Simulation summary

1. RuRh₃ (Pm3̄m): DFT (r2SCAN) shear modulus μ 179 GPa, Young's modulus 448 GPa
2. ordered AlSb₀.₅As₀.₅ (P3m1): r2SCAN+rVV10 shear modulus μ 36 GPa, Young's modulus 92 GPa
3. Cs₁₆Li₁₆Co₇O₂₈(CO₄) (P1): r2SCAN+U shear modulus μ 20 GPa, Young's modulus 51 GPa
4. CaCrO₃ (Pnma): r2SCAN+U shear modulus μ 108 GPa, Young's modulus 274 GPa
5. TaNi₂Pd (P2₁/m): DFT (r2SCAN) shear modulus μ 98 GPa, Young's modulus 258 GPa
6. Ni6RuPt5 (P4/mmm): DFT (r2SCAN) shear modulus μ 106 GPa, Young's modulus 277 GPa
7. Cs2SnSeS2 (C2/m): r2SCAN+rVV10 shear modulus μ 5 GPa, Young's modulus 15 GPa
8. VS (Pmmn): DFT (r2SCAN) shear modulus μ 62 GPa, Young's modulus 151 GPa
9. NiRh₃SbO₈ (R3̄m): r2SCAN+U shear modulus μ 58 GPa, Young's modulus 147 GPa
10. olivine-type CaYGaO₄ (Pnma): DFT (r2SCAN) shear modulus μ 60 GPa, Young's modulus 156 GPa
11. Pd₅As (C2/m): DFT (r2SCAN) shear modulus μ 46 GPa, Young's modulus 125 GPa
12. LuPSe (Pnma): DFT (r2SCAN) shear modulus μ 57 GPa, Young's modulus 139 GPa
13. brizziite (NaSbO₃): DFT (r2SCAN) shear modulus μ 41.9 GPa, Young's modulus 108 GPa
14. Na₂Mo₃Te₄ (P1̄): DFT (r2SCAN) shear modulus μ 17 GPa, Young's modulus 42 GPa
15. Ni₃Ta₇O₂₀ (C2/m): DFT (r2SCAN) shear modulus μ 96 GPa, Young's modulus 248 GPa
16. InSbTe₃ (Pnma): r2SCAN+rVV10 shear modulus μ 10 GPa, Young's modulus 27 GPa
17. AcNiF₆ (P1̄): r2SCAN+U shear modulus μ 39 GPa, Young's modulus 99 GPa
18. Ti5CN4 (I4/m): DFT (r2SCAN) shear modulus μ 203 GPa, Young's modulus 494 GPa [measured: Ti5CN4 (alloy, Fm-3m): Young's modulus 451 GPa (298 K, sound velocity)]
19. LiMg₂NiO₄ (Cmce): r2SCAN+U shear modulus μ 118 GPa, Young's modulus 282 GPa
20. La2SiO4Te (Pbcm): DFT (r2SCAN) shear modulus μ 48 GPa, Young's modulus 125 GPa
21. La₄O₅Te (I4̄): DFT (r2SCAN) shear modulus μ 37 GPa, Young's modulus 100 GPa
22. CdZn7P16 (C2): r2SCAN+rVV10 shear modulus μ 44 GPa, Young's modulus 112 GPa
23. PdAl3F12 (P-1): DFT (r2SCAN) shear modulus μ 52 GPa, Young's modulus 116 GPa
24. Na₂O₂ (P6̄2m): DFT (r2SCAN) shear modulus μ 35 GPa, Young's modulus 88 GPa